Computed values

1. GePtS₂Se₂, ultrathin sheet: DFT-PBEsol ionization potential 5.9 eV
2. (112̄0) ordered Sn₀.₂₅Si₀.₇₅ surface in R3m, 6.1 Å film, hydrogen-capped: DFT (LDA) ionization potential 5.0 eV
3. ordered InAl₀.₅Ga₀.₅S₃ in R3: DFT-PBEsol electron effective mass m* 0.11 m₀
4. Al₅NP₄ in Imm2: DFT-PBE atomic volume 18 A^3/atom
5. (110) B2 cobalt monoaluminide surface, 6.0 Å film: DFT (LDA) (remark: doubtful: it includes the strain energy of another functional's geometry) surface formation energy 2.7 J/m²
6. CrSi (chromium monosilicide) in P2₁3, (001) face, 11.4 Å film: DFT-PBE (remark: doubtful) work function Φ 4.4 eV [experiment: CrSi (P213): work function = 3.47 eV (298 K)]
7. silver subfluoride (Ag₂F) in P3̄m1, (112̄0) face, 4.4 Å film: DFT-PBEsol nearest-neighbor distance averaged over all atoms 2.392 angstrom, height difference between the highest and lowest nuclei in the film 3.078 angstrom, smallest interatomic separation 2.329 angstrom
8. (100) ordered AlSe₀.₅S₀.₅ surface in Pmn2₁, 5.6 Å film: DFT (r2SCAN) ionization potential 5.2 eV
9. Li3As in Fm-3m: DFT-PBE E_form -0.7 eV atom⁻¹ [experiment: Li3As (P63/mmc): formation enthalpy = -340 kJ/mol]
10. Ga₅AlN₆ in Cm, neutral nitrogen vacancy (site 2 of 6), 36-atom cell: PBE+D4 (remark: doubtful: the moment doesn't fit the electron count, so bands are partly filled on this k-mesh) cell spin magnetic moment 0.555 μ_B, maximum site-projected spin moment 0.139 μ_B
11. GeSiO4 in Cmmm, (100) surface, 15.3 Å film: HSEsol calculated Eg 4.3 eV
12. WC-type TaC in P-6m2, (11-20) surface, 10.7 Å film: MACE-MPA-0 (machine-learned potential) surface formation energy 2.3 J/m² [experiment: TaC (phase not stated): mean surface energy = 1.29 J/m² (1373 K)]
13. (100) FeB-type hafnium monosilicide surface, 13.8 Å film: optB88-vdW calculated Eg 0.0 eV
14. (100) In₃PAsSb surface in Imm2, 4.3 Å film: hybrid DFT (HSE06) calculated Eg 1.8 eV
15. (100) Zr₅C₂N₃ surface in C2/m, 7.3 Å film: PET-MAD-S 1.6 (machine-learned potential) surface formation energy 2.1 J/m²
16. fluorite-type nickel disilicide: DFT-PBE atomic volume 13 A^3/atom [experiment: volume = 13.17 Å³/atom (diffraction)]
17. (100) ordered CsCl₀.₂Br₀.₈ surface in I4/m, 11.3 Å film: DFT-PBEsol calculated lowest direct band-gap energy E_dir 4.105 eV
18. In₂NAs in Pmc2₁: PET-OMat-S (machine-learned potential) atomic volume 22 A^3/atom
19. (100) AgCuNiSn surface in Pmn2₁, 8.7 Å film: DFT-PBE DOS near EF (about ±0.2 eV) 0.470 states/eV per atom
20. MoN in P63/mmc, (10-10) surface, 7.4 Å film: DFT-PBE surface formation energy 2.0 J/m²
21. CaCu5-type LaCu₅ in P6/mmm, strontium substitutional on lanthanum, 1 in 6: DFT-PBE a 5.218 angstrom, c 4.125 angstrom, average bond length at the dopant site (18 nearest neighbors) 3.239 angstrom, change in average atomic volume 0.289 %
22. ilmenite-type LiNbO3 in R-3, (0001) surface, 4.6 Å film: DFT (LDA) calculated Eg 4.1 eV [experiment: bulk LiNbO3 (trigonal, R3c): band gap = 4.0 eV]
23. (110) MoOS surface in F4̄3m, 5.9 Å film: SevenNet-0 (machine-learned potential) surface formation energy 0.2 J/m²
24. TiRuSi in Pnma, Al substituting for Si, 25% Al: DFT (r2SCAN) (remark: doubtful: the average over energy may be far from the value at the Fermi level itself, and can even change the other way) DOS near EF (about ±0.4 eV) 0.453 states/eV per atom
25. (112̄0) Pb₂SnS₂Se surface in P3m1, 6.4 Å film: HSE06@PBE calculated Eg 0.9 eV
26. (111) L12 Au₃Cu surface, 9.2 Å film: DFT (r2SCAN) (remark: doubtful) work function Φ 5.1 eV
27. TaPtS₃Se in P3m1, nitrogen substitutional on sulfur (site 2 of 3), 1 in 12: PBE+D3(BJ) a 3.446 angstrom, c 10.90 angstrom, average bond length at the dopant site (3 nearest neighbors) 2.111 angstrom, change in average atomic volume -2.478 %
28. (010) RuPdGe₂ surface in Pmn2₁, 11.6 Å film: DFT-PBE work function Φ 4.7 eV
29. (112̄0) AuZn surface in P6₃/mmc, 8.1 Å film: DFT-PBE nearest-neighbor distance averaged over all atoms 2.617 angstrom, height difference between the highest and lowest nuclei in the film 6.389 angstrom, smallest interatomic separation 2.582 angstrom
30. NaSbTeSe in P2/m: MACE-MPA-0+D3(BJ) (machine-learned potential) bulk modulus K 36 GPa
31. (010) PtZnGa₂Al₂ surface in R3m, 8.4 Å film: DFT-PBEsol nearest-neighbor distance averaged over all atoms 2.509 angstrom, height difference between the highest and lowest nuclei in the film 6.608 angstrom, smallest interatomic separation 2.446 angstrom
32. (100) Ca₂Au₂Pb surface in P4/mbm, 4.0 Å film: PBEsol+D3(BJ) (remark: doubtful) DOS near EF (about ±0.2 eV) 0.592 states/eV per atom